## baddeleyite TiO$_2$
r2SCAN results
E$_{form}$: -3.29 eV/atom
measured: TiO2 (phase not stated): formation enthalpy = -938.7 kJ/mol, or -3.243 eV/atom (298 K)

## tetragonal cesium molybdenum nitride Cs$_3$Mo$_2$N$_5$ (I4$_1$)
r2SCAN results
calculated energy band gap: 1.91 eV

## monoclinic magnesium cadmium boride Mg$_3$CdB$_{16}$ (Pm)
r²SCAN+rVV10 results
cell volume per atom: 9.1 A^3/atom

## Zr6Os4Hg3 (I4/mmm), compare: mixture
LDA results
LDA equilibrium volume: 18.23 A^3/atom
LDA-calculated formation enthalpy ΔH$_f$ at 0 K: -0.420 eV/atom

## orthorhombic calcium iridium silicide CaIrSi (Pnma)
PBEsol results
bulk modulus K: 126 GPa

## phenakite-type Li$_2$MoO$_4$
DD-r²SCANH with spin-orbit coupling results
calculated energy band gap: 8.24 eV

## CuInZrSe2S (Cmcm)
r²SCAN+rVV10 results
bulk modulus K: 45 GPa

## hexagonal Al$_4$SiC$_4$ (P6$_3$mc), start: r²SCAN
G0W0@r²SCAN results
smallest direct quasiparticle gap from G0W0 on top of r2SCAN: 2.91 eV
r2SCAN-based G0W0 direct–fundamental gap difference: 0.71 eV
measured: smallest direct gap = 3.2 eV (hexagonal wurtzite-type Al4SiC4, phase modulated spectroscopic ellipsometry)

## tetragonal Be$_2$BPN$_4$ (I$\bar{4}$2m)
r2SCAN results
calculated density: 3.35 g/cm³
signed distance to the hull of all other phases (positive above): 76 meV/atom
atomization energy per atom: 5.69 eV/atom

## tetragonal Hf$_2$(BO$_4$)(PO$_4$) (I$\bar{4}$)
r2SCAN results
net magnetization: 0.00 μ_B/atom

## orthorhombic gadolinium magnesium aluminum oxide GdMgAlO$_4$ (Pmc2$_1$)
r2SCAN results
calculated energy band gap: 3.51 eV

## rhombohedral Hf$_5$Pt$_2$Cu$_3$In$_3$Sn$_2$ (R3m)
r²SCAN+rVV10 results
cell volume per atom: 20.1 A^3/atom

## orthorhombic potassium palladium selenide K$_2$PdSe$_2$ (Immm), start: HSE06
GW (G0W0@HSE06) results
calculated energy band gap: 2.39 eV

## rhombohedral titanium mercury nitride Ti$_{10}$Hg$_7$N$_6$ (R3m)
r2SCAN results
cell volume per atom: 14.6 A^3/atom

## monoclinic praseodymium titanium oxide Pr$_2$Ti$_3$O$_9$ (C2)
r2SCAN results
E$_{form}$: -3.49 eV/atom

## cubic bismuth cobalt oxide Bi$_4$Co$_6$O$_{19}$ (I23)
r2SCAN results
maximum local magnetic moment: 0.76 μ_B
magnetisation μ$_{0M}$: 0.30 T
unsigned degree of spin polarisation at E$_F$: 100 %
energy by which FM order is favored over the best competing order: 21 meV per magnetic atom

## rhombohedral CuZn$_7$Al$_7$GeP$_8$S$_8$ (R3m)
r²SCANh results
calculated direct gap E$_g$^dir: 1.69 eV
calculated band gap including spin-orbit coupling: 1.68 eV
signed distance to the hull of all other phases (positive above): 16 meV/atom

## orthorhombic Mg$_3$AlSb$_2$P (C222$_1$)
HSE06 results
calculated direct gap E$_g$^dir: 1.24 eV
calculated band gap including spin-orbit coupling: 1.03 eV

## orthorhombic titanium aluminum silicide Ti$_3$AlSi$_2$ (Pnma)
r2SCAN results
net magnetization: 0.00 μ_B/atom

## orthorhombic nickel gallium telluride Ni$_6$GaTe$_2$ (Cmmm)
r2SCAN results
cell volume per atom: 14.3 A^3/atom

## η2-CuAl (C2/m), (10-1) surface
r2SCAN results
work function Φ: 4.41 eV

## Cu(NO3)2 (P41212), (104) surface
r²SCAN+U+rVV10 results
surface formation energy: 0.17 J m-2

## tetragonal LaCuGeO(102) surface (P4/nmm)
PET-MAD results
ΔE$_{ads}$ of undissociated NH$_3$ (relaxed and computed with an ML potential): -0.77 eV

## Ge3Ir2Te3 (R-3)
HSE06 results
calculated direct gap E$_g$^dir: 1.24 eV